First-principles data

- LiLuPb (P-62m): r²SCAN shear modulus 39.8 GPa, Young's modulus 96 GPa
- Pb2YSbO6 (C2/c): r²SCAN shear modulus 58 GPa, Young's modulus 149 GPa
- monoclinic Cu<sub>2</sub>NiCrO<sub>4</sub> (P2/m): r2SCAN+U shear modulus 53 GPa, Young's modulus 143 GPa
- orthorhombic ZrVW (Cmcm): GGA-PBE shear modulus 41 GPa, Young's modulus 115 GPa
- LaGdBi (I4/mmm): r²SCAN shear modulus 26 GPa, Young's modulus 66 GPa
- orthorhombic LaNi<sub>2</sub>PtB (Imma): r²SCAN shear modulus 54 GPa, Young's modulus 143 GPa
- orthorhombic Ga2Se3 (Imm2): r2SCAN+rVV10 shear modulus 24 GPa, Young's modulus 58 GPa; vs observed: Ga2Se3 (F-43m): Young's modulus 60.5 GPa (Berkovich nanoindentation)
- Nd4Ni5Ga3 (Pm): GGA-PBE shear modulus 21 GPa, Young's modulus 58 GPa
- cubic Ag<sub>2</sub>ZrIn (Fm-3m): r²SCAN shear modulus 28 GPa, Young's modulus 79 GPa
- monoclinic Rb<sub>2</sub>In<sub>3</sub>Sb<sub>3</sub>Te (Cm): r2SCAN+rVV10 shear modulus 8 GPa, Young's modulus 20 GPa
- orthorhombic ordered Na<sub>0.5</sub>Li<sub>0.5</sub>TaS<sub>2</sub> (Pnnm): r²SCAN shear modulus 58.8 GPa, Young's modulus 145 GPa
- trigonal EuYbPCl (P-3m1): r²SCAN shear modulus 23.6 GPa, Young's modulus 59 GPa
- orthorhombic Sc<sub>3</sub>FeC<sub>4</sub> (Immm): GGA-PBE shear modulus 122 GPa, Young's modulus 298 GPa
- TaCo2B4 (P42/nmc): r²SCAN shear modulus 199 GPa, Young's modulus 493 GPa
- orthorhombic TaPd<sub>2</sub> (Immm): GGA-PBE shear modulus 75.4 GPa, Young's modulus 202 GPa
- NiVSe (Pnma): GGA-PBE shear modulus 26 GPa, Young's modulus 72 GPa
- W2CoB2 (Immm): r²SCAN shear modulus 228 GPa, Young's modulus 564 GPa
- tetragonal TiBe<sub>2</sub>Ge (I4/mmm): r²SCAN shear modulus 85 GPa, Young's modulus 207 GPa
- Mo3RbTe3 (P63/m): r2SCAN+rVV10 shear modulus 21 GPa, Young's modulus 52 GPa
- rhombohedral Bi<sub>2</sub>GeTe<sub>4</sub> (R-3m): r2SCAN+rVV10 shear modulus 22 GPa, Young's modulus 54 GPa
- Ga(OH)F2 (Cc): r2SCAN+rVV10 shear modulus 59 GPa, Young's modulus 142 GPa
- tetragonal Tl<sub>2</sub>HgSiTe<sub>4</sub> (P4/nbm): r2SCAN+rVV10 shear modulus 13 GPa, Young's modulus 33 GPa
- hexagonal NbAu<sub>2</sub> (P6/mmm): GGA-PBE shear modulus 64.5 GPa, Young's modulus 173 GPa
- A15 V<sub>3</sub>As: GGA-PBE shear modulus 109 GPa, Young's modulus 276 GPa